When orthorhombic CsZn2AlTe4 [C222, no. 21] is calculated with r2SCAN meta-GGA, the E_f is -0.74 eV atom⁻¹.

When BaSe11O23 [Pm] is calculated with HSE06 hybrid DFT, the calculated bandgap is 4.47 eV.

Measurements on CuO (C2/c) find a volume of 9.85 Å³/atom (diffraction). When tetragonal CuO [P42/mmc, no. 131] is calculated with r2SCAN+rVV10, the atomic volume is 10.7 Å³ per atom.

In the lab, Ga2S3 (γ, F-43m) shows an electronic permittivity of 5.8 (298 K, infrared reflectivity). When rhombohedral Ga2S3 [R3m, no. 160] is calculated with r2SCAN meta-GGA, the electronic dielectric permittivity εel (r2SCAN meta-GGA) is 5.96.